First-principles data

compound; space group; system; theory; remark; result; experiment
Cd2Hg2SeTe3; R3m; +1.5% biaxial strain in the (0001) plane; r2SCAN meta-GGA; -; "strain energy per atom 3.348 meV atom⁻¹; average in-plane stress (tensile positive) 1.039 GPa"; -
Ga₂Sr₃O₅Cl₂; I4/mmm, tetragonal; using the Ca₃Ga₂O₅Cl₂ cell parameters; r2SCAN+D3(BJ); -; hole eff. mass (directional harmonic avg.) 1.461 mₑ; -
PtReSb; F4̄3m, cubic; -; SevenNet-0 (machine-learned potential); without LO-TO splitting; highest optical phonon frequency at Γ 159 cm-1; -
ZrSrI₂; P3̄m1, trigonal; -; DFT-LDA; doubtful: it includes the strain energy of another functional's geometry; ΔE_f -1.02 eV per atom; -
NiMn₂O₃; P3̄m1, trigonal; -2.4% [0001] uniaxial strain; GGA-PBEsol; -; "a 3.095 Å; cell parameter along the c axis 6.946 Å; calculated density 6.243 g/cm³; mean distance to the closest neighbouring atom 2.101 Å; shortest O nearest-neighbour distance 2.073 Å; distance from O to its farthest first-shell neighbor 2.187 Å"; -
FeF₂; P4₂/mnm, tetragonal; -; GGA-PBE; doubtful: the run may have ended in a false, metastable or unconverged electronic or spin state; largest local spin magnetic moment μ_spin 3.434 Bohr magnetons; ordered moment = 4.05 μB (rutile, powder, for Fe, neutron diffraction)
Sn₂HfSe₆; -; two-dimensional crystal; GGA-PBEsol; -; calculated band gap 0.28 eV; -
NiCo₂VSi₂; Pmc2₁, orthorhombic; -; GGA-PBE; -; "a 3.588 Å; cell length b 6.770 Å; cell parameter along the c axis 5.833 Å; calculated density 6.650 g/cm³; mean distance to the closest neighbouring atom 2.302 Å; shortest Co nearest-neighbour distance 2.203 Å"; -
Sn₂VS₆; -; two-dimensional crystal; GGA-PBEsol; doubtful; D(E) averaged from about 0.2 eV below to about 0.2 eV above E_F 0.397 states/eV per atom; -
SbNi₂AlO₆; R3, rhombohedral; -; PET-OMat-S (machine-learned potential); -; "shear modulus (VRH average) 104.9 GPa; E_VRH 265.1 GPa; c11 338.3 GPa; c12 131.8 GPa; c13 106.7 GPa; c33 315.9 GPa"; -
HfZrPb₂O₆; R3m, rhombohedral; -; GGA-PBE; -; "shear sound speed (polycrystalline) 2.544 km s⁻¹; Debye temperature from elastic constants 344.4 K"; -
Ti₃PbO₈; Cmmm, orthorhombic; -; GGA-PBEsol; -; ΔE_f -2.51 eV per atom; -
MoWSe₃Te; P3m1, trigonal; -; rev-vdW-DF2; -; "a 3.361 Å; cell parameter along the c axis 13.29 Å; calculated density 8.227 g/cm³; mean distance to the closest neighbouring atom 2.579 Å; shortest Te nearest-neighbour distance 2.720 Å; distance from Te to its farthest first-shell neighbor 2.720 Å"; -
In₂Ni₈CoLa; P4/mbm, tetragonal; -; GGA-PBE; -; V/N 14.0 Å³ per atom; -
L11 PdPt; -; -; EAM (force field); -; V/N 14.7 Å³ per atom; -
HfTi3O8; P2; +3% biaxial strain in the (001) plane, other dimensions held; r2SCAN meta-GGA; doubtful; average electron effective mass 3.20 mₑ; -
CdMg₃O₄; Pm3̄m, cubic; -; GGA-PBEsol; -; average electron effective mass 0.25 mₑ; -
Fe3Co2Ni; P2/m; -1% biaxial strain in the (100) plane; GGA-PBE; -; net magnetization 2.05 μB per atom; -
Pb11Si; P1; -; PET-OMat-S (machine-learned potential); -; V/N 31.2 Å³ per atom; -
AlIn₂P₂As; I4̄m2, tetragonal; -; GGA-PBEsol; without LO-TO splitting; highest optical phonon frequency at Γ 394 cm-1; -
Al2PAs; R3m; at 8 GPa; GGA-PBEsol; -; V/N 19.9 Å³ per atom; -
Ir3Ni3GeSi2; P-6; -0.75% biaxial strain in the (0001) plane; GGA-PBE; -; "a 5.963 Å; cell parameter along the c axis 3.725 Å; calculated density 12.76 g/cm³; mean distance to the closest neighbouring atom 2.337 Å; shortest Ir nearest-neighbour distance 2.415 Å; distance from Ir to its farthest first-shell neighbor 2.979 Å"; -
Nb₄SSe₇; P3m1, trigonal; biaxially strained by -3% in the (0001) plane; PBE+D3(BJ); doubtful; D(E) averaged from about 0.4 eV below to about 0.4 eV above E_F 0.679 states/eV per atom; -
SnZrPb₂O₆; P4mm, tetragonal; -; GGA-PBEsol; -; "a 4.121 Å; cell parameter along the c axis 8.294 Å; calculated density 8.493 g/cm³; mean distance to the closest neighbouring atom 2.141 Å"; -